Computed values

According to PBEsol, CdB₂PbO₆ (space group R3̄, rhombohedral) has a calculated Eg of 1.24 eV.
According to optB88-vdW, MgTiRhAl (space group F4̄3m, cubic) has a calculated Eg of 0.65 eV.
According to r2SCAN, Al3BP4 (space group Amm2) (on the lattice of Ga3BP4) has a calculated Eg of 1.27 eV.
According to r2SCAN+D4, AlGa₃O₄ (space group C2, monoclinic) has a calculated Eg of 2.90 eV.
At the vdW-DF-cx level, Mg2Si3GeO10 (space group P-1) shows a calculated Eg of 4.29 eV.
According to RS-DDH, MoTe₂ (space group P6̄m2, hexagonal) has a calculated Eg of 1.35 eV. Experiment gives MoTe2 (2H, P63/mmc) a band gap of 0.88 eV (300 K, infrared measurement at ambient conditions).
At the HISS level, NaRuF₆ (space group R3̄, rhombohedral) (remark: doubtful: it relaxed to a cell whose proportions differ from the given one's by over 8%) shows a calculated Eg of 4.96 eV.
At the r2SCAN+D3(BJ) level, Ta2NbSi3C6 (space group P3m1) shows a calculated Eg of 0.00 eV.
According to PBEsol, Mg₆PtIn₂ (space group P6̄2m, hexagonal) has a calculated Eg of 0.00 eV.
At the TASK level, Rb₂KTeF (space group P4/mmm, tetragonal) shows a calculated Eg of 4.76 eV.
According to GW (G₀W₀@r2SCAN), BaCu₂HfS₄ (space group I222, orthorhombic) (-2.4% strain applied along the [100] axis) has a calculated Eg of 2.15 eV.
At the mBEEF level, ScAlRh₂ (space group Fm3̄m, cubic) shows a calculated Eg of 0.00 eV.
According to HISS, Ag₂Sc₂SSe₃ (space group C2, monoclinic) has a calculated Eg of 2.97 eV.
At the HSE06+D3 level, MgGeO₃ (space group P2₁/m, monoclinic) (under biaxial strain of +3.6% in the (001) plane, other dimensions fixed) shows a calculated Eg of 4.92 eV. When unstrained MgGeO3 (Pbca) is measured, the optical gap is 5.68 eV (polycrystal, 295 K, diffuse reflectance).
At the HSE06 level, Zr3NbSi4 (space group Pm) shows a calculated Eg of 0.00 eV.
At the M11 level, Ca₂SnTe₃ (space group P3̄m1, trigonal) shows a calculated Eg of 5.98 eV.
At the HSE06 level, Mg6AuGa (space group I4/mmm) shows a calculated Eg of 0.00 eV.
At the SOGGA11-X level, Ba₂InO₃Br (space group P4/nmm, tetragonal) (under biaxial strain of +2% in the (001) plane, other dimensions fixed) shows a calculated Eg of 5.08 eV.
At the HSE06 level, LiLu₂NbO₆ (space group R3, rhombohedral) shows a calculated Eg of 5.50 eV.
According to r2SCAN, CaAs₂ (space group Cmcm, orthorhombic) has a calculated Eg of 0.00 eV.
At the HSE06 level, wurtzite BP shows a calculated Eg of 1.67 eV. As measured, BP (zinc blende, F-43m) has a band gap of 2.0 eV.
According to GFN1-xTB (tight binding), BeCu₂Cl₄ (space group I4̄2m, tetragonal) has a calculated Eg of 3.14 eV.
According to LDA, TaMo₇ (space group Cmmm, orthorhombic) has a calculated Eg of 0.00 eV.
According to evGW@r2SCAN, α-PtO₂ (space group P6₃mc, hexagonal) has a calculated Eg of 3.23 eV. As measured, PtO2 (P-3m1) has a band gap of 1.8 eV (nanostructure, quoted from Jin et al.).